Simulation summary

MS2 run on beta-Nb3Br8 (remark: without LO-TO splitting) finished: highest zone-center phonon frequency = 307 cm-1; vs expt.: highest zone-centre phonon 310 cm⁻¹ (300 K, polarized Raman scattering)
MS2 run on L12 Fe3Pt (Pm-3m, No. 221) finished: spin moment of Fe = 2.72 μB, spin moment of Pt = 0.11 μB; vs expt.: ordered moment 2.7 μB (ordered fcc, for Fe), ordered moment 0.5 μB (Cu3Au type, for Pt, 4.2 K, atomically ordered)
BLYP run on La4Ni3O10 (Cmce) finished: lattice constant a = 5.478 Å, lattice constant b = 28.674 Å, lattice constant c = 5.616 Å; vs expt.: a = 5.413, b = 27.96, c = 5.462 Å (diffraction, on the paper's own axes)
LDA run on L21 Ni2NbAl finished: net magnetic moment = 0.00 μB/atom